1. Ga₂H₂Sr in P3̄m1: r²SCAN V/N 15.7 Å³/atom [lab value: volume = 15.71 Å³/atom (diffraction)]